Crystal  Space group  Case  Theory  Remark  Result  expt.
cubic SnGa3Ag4Sc8  Pm-3m, cubic  -  DFT (r2SCAN)  -  ρ 5.85 g/cc; decomposition energy (negative if stable) 36 meV/atom; cohesive energy Ec 3.96 eV atom⁻¹; N(EF) 0.68 per eV per atom  -
monoclinic ZnLi4TeO6  C2/m, monoclinic  (11-1) slab  DFT (r2SCAN)  -  surface energy σ 0.83 J/m^2  -
LuHfTaO6  Pc  -  hybrid DFT (HSE06)  -  static relative permittivity 18.6  -
monoclinic IrCr3Cd2S8  C2/m, monoclinic  -  DFT (r2SCAN)  -  formation enthalpy -0.82 eV atom⁻¹  -
LaTa2Ru3  P6/mmm  -  DFT (r2SCAN)  -  magnetization M 0.00 Bohr magnetons per atom  -
orthorhombic MgBa2S3  Pnma, orthorhombic  (110) slab  r2SCAN+rVV10  -  surface energy σ 0.78 J/m^2  -
monoclinic SnBa2S4  P2_1/c, monoclinic  (110) slab  r2SCAN+rVV10  -  surface energy σ 0.40 J/m^2  -
tetragonal Al2BeGeAs4  I-42m, tetragonal  -  DFT (r2SCAN)  -  average volume per atom 21.4 Å³ per atom  -
orthorhombic Al12Co10SrLi7  Amm2, orthorhombic  -  DFT (r2SCAN)  -  ρ 3.88 g/cc; decomposition energy (negative if stable) 40 meV/atom; cohesive energy Ec 3.79 eV atom⁻¹; N(EF) 0.30 per eV per atom  -
NaV2O5  P-1  -  DFT (r2SCAN)  -  maximum local moment m_max 0.45 μB; magnetic polarization J 0.00 T; FM stabilisation energy against the most favourable competing order -3.5 meV per magnetic atom  -
monoclinic ZnTlB5O10  P2_1/c, monoclinic  (10-2) slab  DFT (r2SCAN)  -  surface energy σ 0.89 J/m^2  -
trigonal Zn2NCl  P-3m1, trigonal  -  hybrid DFT (HSE06)  -  calculated smallest valence-to-conduction band separation at the same k-point 1.27 eV  Zn2NCl (Pna21): band gap 3.21 eV
orthorhombic SnHfO4  P2_12_12, orthorhombic  -  r2SCAN+rVV10  -  ρ 8.37 g/cc; cohesive energy Ec 6.46 eV atom⁻¹  -
orthorhombic Co2GeSe  Pmn2_1, orthorhombic  -  r2SCAN+rVV10  -  shear modulus G 73 GPa; modulus of elasticity in tension 184 GPa  -
monoclinic Ta8CuY4LiRb2O28  C2, monoclinic  -  DD-RSH-CAM  -  calculated Eg (DD-RSH-CAM) 4.85 eV  -
rhombohedral TaLiO2  R3m, rhombohedral  -  DFT (r2SCAN)  -  average volume per atom 9.9 Å³ per atom  -
cubic Si15C12N4  I-43m, cubic  (100) slab  DFT (r2SCAN)  may be polar  surface energy σ 3.51 J/m^2  -
double perovskite SnMgLa2O6  -  -  DFT (r2SCAN)  -  K0 146 GPa  -
orthorhombic ReTi3O  Cmcm, orthorhombic  (110) slab  DFT (r2SCAN)  perhaps lowered by a distortion  surface energy σ 1.84 J/m^2  -
trigonal AlSiCN  P3m1, trigonal  -  DFT (r2SCAN)  -  K0 218 GPa  -
tetragonal MgRb2O2  I-42d, tetragonal  -  hybrid DFT (HSE06)  -  formation enthalpy -1.50 eV atom⁻¹  -
cubic ZnNiAs  F-43m, cubic  -  DFT (r2SCAN)  -  ρ 7.47 g/cc; decomposition energy (negative if stable) 8 meV/atom; cohesive energy Ec 3.25 eV atom⁻¹; N(EF) 0.45 per eV per atom  -
SrAs  Immm  -  DFT (r2SCAN)  -  formation enthalpy -1.21 eV atom⁻¹  -
CdPtO2(OH)2  C2/m  -  r2SCAN+rVV10  -  formation enthalpy -1.00 eV atom⁻¹  -